First-principles data

Formula & Symmetry & System & Method & Remark & Result & expt. \\
\hline
half-Heusler TiPtGe & F-43m & - & B1WC & - & calculated widest gap near the Fermi level 1.787 eV; calculated gap between filled and empty levels 1.787 eV & - \\
scheelite-type BaWO4 & I41/a & neutral O interstitial, 24-atom cell & DFT (LDA) & - & calculated widest gap near the Fermi level 3.651 eV; calculated gap between filled and empty levels 3.651 eV & - \\
half-Heusler HfRhAs & - & neutral native rhodium interstitial (Rh$_{i}$), supercell of 24 atoms & DD-RSH-CAM & doubtful: the moment doesn't fit the electron count, so bands are partly filled on this k-mesh & calculated widest gap near the Fermi level 0.519 eV; calculated gap between filled and empty levels 0.000 eV; net spin moment of the cell 1.25 μB; largest spin moment on one atom 0.768 μB & - \\
SiC & P3m1, trigonal & copper dopant on a silicon site (CuSi) (site 5 of 5), substituted fraction x = 1/35 & HISS & doubtful & calculated widest gap near the Fermi level 1.648 eV & undoped SiC (4H, P63mc): band gap = 3.26 eV (indirect) \\
ScIn2AlO6 & C2/m & Mn substituting for Sc, 1 in 4 & DFT-r2SCAN & - & calculated widest gap near the Fermi level 1.124 eV; calculated gap between filled and empty levels 1.124 eV & - \\
PbCdSn$_{2}$Se$_{4}$ & Pmmm, orthorhombic & - & r2SCAN0 & doubtful: the k-mesh, or the interpolation on it, may be too coarse & calculated widest gap near the Fermi level 0.318 eV; calculated gap between filled and empty levels 0.318 eV & - \\
ScAgTe$_{2}$ & R3m, rhombohedral & neutral silver vacancy (VAg), supercell of 28 atoms & DFT-HSE06 & - & calculated widest gap near the Fermi level 1.076 eV; calculated gap between filled and empty levels 0.000 eV & - \\
BiGaO3 & Pmc21 & neutral O vacancy (site 3 of 3), 30-atom cell & mTASK & - & calculated widest gap near the Fermi level 2.481 eV; calculated gap between filled and empty levels 2.481 eV & - \\
Hf2Sn2S7Se & Pm & neutral Se-on-Sn antisite (next to 6 S), 24-atom cell & r2SCANh & - & calculated widest gap near the Fermi level 0.990 eV; calculated gap between filled and empty levels 0.990 eV & - \\
ZnBr$_{2}$ & I$\bar{4}$2d, tetragonal & mercury dopant on a zinc site (HgZn), substituted fraction x = 1/10 & DFT-r2SCAN & - & calculated widest gap near the Fermi level 3.136 eV; calculated gap between filled and empty levels 3.136 eV & - \\
WO$_{3}$ & P2$_{1}$2$_{1}$2$_{1}$, orthorhombic & - & DFT-r2SCAN & - & calculated widest gap near the Fermi level 2.192 eV; calculated gap between filled and empty levels 2.192 eV & WO3 (phase not stated): band gap = 2.6 eV (direct) \\
MgCu2SiSSe3 & Cm & Cl substituting for S, 1 in 4 & r2SCANh & - & calculated widest gap near the Fermi level 1.297 eV; calculated gap between filled and empty levels 1.297 eV; net spin moment of the cell 1 μB; largest spin moment on one atom 0.252 μB & - \\
InWO$_{4}$F & C2/m, monoclinic & nitrogen dopant on an oxygen site (NO) (site 1 of 3), substituted fraction x = 1/16 & DFT-HSE06 & - & calculated widest gap near the Fermi level 2.907 eV; calculated gap between filled and empty levels 2.228 eV; net spin moment of the cell 1 μB; largest spin moment on one atom 0.642 μB & - \\
orthorhombic perovskite PbZrO$_{3}$ & Pbam, orthorhombic & - & DFT-HSE06 & - & calculated widest gap near the Fermi level 3.871 eV; calculated gap between filled and empty levels 3.871 eV & - \\
monoclinic PbSeO$_{4}$ & - & neutral oxygen vacancy (VO) (site 3 of 4), supercell of 24 atoms & DFT-PBEsol & - & calculated widest gap near the Fermi level 2.731 eV; calculated gap between filled and empty levels 2.731 eV & undoped PbSeO4 (P21/c): band gap = 4.3 eV (powder, diffuse reflectance) \\
Mg3HgS4 & Cmmm & - & rMGGAC & - & calculated widest gap near the Fermi level 1.346 eV; calculated gap between filled and empty levels 1.346 eV & - \\
Ga2Al2P3As & P3m1 & neutral Al vacancy (next to 4 P), 32-atom cell & DFT-HSE06 & doubtful: the moment doesn't fit the electron count, so bands are partly filled on this k-mesh & calculated widest gap near the Fermi level 1.218 eV; calculated gap between filled and empty levels 0.000 eV; net spin moment of the cell 1.5 μB; largest spin moment on one atom 0.316 μB & - \\
Ruddlesden-Popper Sr$_{2}$TiO$_{4}$ & I4/mmm, tetragonal & - & DFT-r2SCAN & - & calculated widest gap near the Fermi level 2.430 eV; calculated gap between filled and empty levels 2.430 eV & band gap = 3.25 eV (powder, photoelectrochemical photocurrent spectrum) \\
CdIn$_{2}$O$_{4}$ & I4$_{1}$/amd, tetragonal & selenium dopant on an indium site (SeIn), substituted fraction x = 1/8 & WC & - & calculated widest gap near the Fermi level 0.811 eV; calculated gap between filled and empty levels 0.000 eV & - \\
GaAl$_{4}$B$_{3}$N$_{8}$ & Cm, monoclinic & neutral nitrogen vacancy (VN) (site 3 of 8), supercell of 32 atoms & CAM-B3LYP & doubtful & calculated widest gap near the Fermi level 4.168 eV & - \\
C$_{2}$NH$_{8}$Br & P2$_{1}$/m, monoclinic & - & GW (G0W0 from r2SCAN) & - & calculated widest gap near the Fermi level 7.766 eV; calculated gap between filled and empty levels 7.766 eV & - \\
MgGa$_{2}$HfO$_{6}$ & R3, rhombohedral & zinc dopant on a magnesium site (ZnMg), substituted fraction x = 1/4 & DD-RSH-CAM & - & calculated widest gap near the Fermi level 6.631 eV; calculated gap between filled and empty levels 6.631 eV & - \\
Hf2Pt2S3Se5 & P3m1 & neutral O interstitial, 48-atom cell & HSE06+D3(BJ) & - & calculated widest gap near the Fermi level 0.909 eV; calculated gap between filled and empty levels 0.909 eV & - \\
Cs2SrCdCl6 & Fm-3m & - & DFT-HSE06 & - & calculated widest gap near the Fermi level 5.662 eV; calculated gap between filled and empty levels 5.662 eV & - \\
hexagonal YGaO$_{3}$ & P6$_{3}$cm, hexagonal & tantalum dopant on a gallium site (TaGa), substituted fraction x = 1/6 & r2SCANh & - & calculated widest gap near the Fermi level 2.104 eV; calculated gap between filled and empty levels 2.052 eV & - \\
ordered Hg$_{0.25}$Zn$_{0.75}$Te & Pmn2$_{1}$, orthorhombic & - & r2SCAN+SOC & - & calculated widest gap near the Fermi level 0.887 eV; calculated gap between filled and empty levels 0.887 eV & - \\
CdI2-type HfS$_{2}$ & - & - & DFT (LDA) & - & calculated widest gap near the Fermi level 0.918 eV; calculated gap between filled and empty levels 0.918 eV & band gap = 2.01 eV (CdI2-type layered hexagonal, single crystal, 300 K, optical absorption) \\
Sr$_{3}$TiO$_{5}$ & I4/mcm, tetragonal & rubidium dopant on a strontium site (RbSr) (10-fold site), substituted fraction x = 1/12 & DD-r2SCANH & doubtful: the cells may be in different spin or electronic states, so their differences needn't come from the stated change & calculated widest gap near the Fermi level 3.845 eV & - \\
Al4AsSb3 & I-42m & neutral Al vacancy (site 2 of 2), 32-atom cell & DFT-HSE06 & - & calculated widest gap near the Fermi level 1.026 eV; calculated gap between filled and empty levels 0.000 eV & - \\
Cd$_{4}$HgS$_{4}$Se & P1, triclinic & antimony dopant on a sulfur site (SbS) (site 4 of 4), substituted fraction x = 1/16 & DFT-HSE06 & - & calculated widest gap near the Fermi level 0.620 eV; calculated gap between filled and empty levels 0.216 eV; largest spin moment on one atom 0.263 μB & - \\
CsK2YI6 & R3 & neutral Cs-on-K antisite (site 1 of 2), 30-atom cell & AM05 & - & calculated widest gap near the Fermi level 3.448 eV; calculated gap between filled and empty levels 3.448 eV & - \\
In4Al2P3As3 & R3 & Hg substituting for Al (site 2 of 2), 1 in 4 & DFT-r2SCAN & - & calculated widest gap near the Fermi level 0.893 eV; calculated gap between filled and empty levels 0.000 eV & - \\